First-principles data

DFT-LDA predicts that antifluorite K2O (space group Fm-3m, cubic) (uniaxially strained by +1.6% along [111]) has a calculated smallest direct gap of 2.669 eV.
DFT (PBE) predicts that rhombohedral KNbO3 (uniaxial ε_[11-20] = -2.4%, ε⊥ = 0) has a calculated smallest direct gap of 3.042 eV.
GW (G₀W₀@PBE) predicts that HfZrO4 (space group Cmmm, orthorhombic) (shear strain of +6.75% between the [100] and [010] directions) has a calculated smallest direct gap of 5.189 eV.
r2SCAN meta-GGA gives Si3GeO8 (space group Pmmm, orthorhombic) (uniaxial ε_[100] = +1.5%, ε⊥ = 0) a calculated smallest direct gap of 4.588 eV.
PBE0 predicts that HfGe3O8 (space group P-42m, tetragonal) has a calculated smallest direct gap of 4.415 eV.
GW (G₀W₀@LDA) gives tetragonal ZrO2 (+3.6% (001) biaxial strain, out-of-plane dimension fixed) a calculated smallest direct gap of 5.155 eV. Experiment gives ZrO2 (tetragonal, P42/nmc) a smallest direct gap of 5.87 eV (film, nanostructure, 5 nm layers in Al2O3 nanolaminate, Al2O3 absorption subtracted, optical transmission and reflection).
rSCAN predicts that Ba2TiSnO6 (space group Fm-3m) has a calculated smallest direct gap of 3.445 eV.
HSE06 hybrid DFT predicts that LaSH (space group P4/nmm, tetragonal) has a calculated smallest direct gap of 0.746 eV.
HSE06 hybrid DFT gives CdI2-type MgI2 (-2% isotropic strain within the (0001) plane) a calculated smallest direct gap of 4.870 eV.
GW (G₀W₀@PBE) predicts that rock-salt MgS (space group Fm-3m) (at 5 GPa) has a calculated smallest direct gap of 5.545 eV.
HSE06@PBE predicts that Sn3CdS4 (space group C2/m, monoclinic) has a calculated smallest direct gap of 1.204 eV.
HSE06 hybrid DFT predicts that a free-standing 2D crystal of GeSb2Se2Te2 (uniaxially strained by +0.75% along a shortest lattice vector) (remark: doubtful: the step to a band edge, which was taken from another method's bands, may not hold here) has a calculated smallest direct gap of 0.951 eV.
PBE0@PBE gives WMoS3Se (space group P3m1, trigonal) a calculated smallest direct gap of 2.957 eV.
DFT-LDA gives zinc blende ZnS (space group F-43m, cubic) a calculated smallest direct gap of 2.130 eV. Measurements on it find a band gap of 3.6 eV (sphalerite, at Γ).
HSE06@PBE gives MgCdZnO3 (space group P3m1) (+1.5% uniaxial strain along [0001]) a calculated smallest direct gap of 1.917 eV.
WC gives AlN (space group P63/mmc) a calculated smallest direct gap of 2.650 eV. In experiments on AlN (F-43m), the smallest direct gap is 5.93 eV (film, spectroscopic ellipsometry).
HSE06 hybrid DFT gives YSc2AlN4 (space group Pmm2, orthorhombic) a calculated smallest direct gap of 1.388 eV.
HSE06@PBE gives InAl2P3 (space group Imm2) a calculated smallest direct gap of 2.347 eV.
AM05 predicts that WZ GaAs has a calculated smallest direct gap of 0.337 eV. Experiment gives GaAs (cubic, F-43m) a band gap of 1.4 eV (298 K).
DFT (PBE) gives InGaO3 (space group Cm, monoclinic) (+3.6% (001) biaxial strain, out-of-plane dimension fixed) a calculated smallest direct gap of 0.958 eV. Experimentally, unstrained InGaO3 (β-Ga2O3 type, C2/m) has a band gap of 3.3 eV (approximate).
GW (G₀W₀@PBE) predicts that SnSeS (space group P1, triclinic) (+1% isotropic strain within the (001) plane) has a calculated smallest direct gap of 1.440 eV.
HSE06 hybrid DFT predicts that a free-standing 2D crystal of HfSnN2Cl2 has a calculated smallest direct gap of 3.541 eV.
revPBE gives alpha-quartz GeO2 (space group P3121) a calculated smallest direct gap of 3.665 eV. Experimentally, GeO2 (P3121) has a band gap of 6.6 eV (hexagonal, quartz type).
DFT (PBEsol) predicts that Ca2H3AsO6 (space group P-62m, hexagonal) (remark: doubtful: two programs disagree under PBEsol) has a calculated smallest direct gap of 0.836 eV.
PBE+D3(BJ) gives MoSSe (space group Imm2) a calculated smallest direct gap of 1.313 eV.
PBE0@PBE gives Li2BaSrBr6 (space group P4/mmm, tetragonal) a calculated smallest direct gap of 5.387 eV.
r2SCAN meta-GGA gives In2GaP2As (space group P3m1, trigonal) a calculated smallest direct gap of 0.398 eV.
HSE06 hybrid DFT gives SiC2O6 (space group C222, orthorhombic) a calculated smallest direct gap of 8.833 eV.
r2SCAN meta-GGA gives antifluorite Li2Se (space group Fm-3m, cubic) (+1.5% (110) biaxial strain, out-of-plane dimension fixed) a calculated smallest direct gap of 3.861 eV.
r2SCAN+rVV10 gives CsGeI2Br (space group Pmmm, orthorhombic) (+1.6% isotropic strain within the (001) plane) a calculated smallest direct gap of 1.929 eV.
DFT (PBEsol) gives GeSiO4 (space group Fmmm, orthorhombic) (pressure: 4 GPa) a calculated smallest direct gap of 4.381 eV.
DFT-LDA predicts that CdInGaO4 (space group R3m, rhombohedral) (constrained to the CdInAlO4 lattice) has a calculated smallest direct gap of 0.746 eV.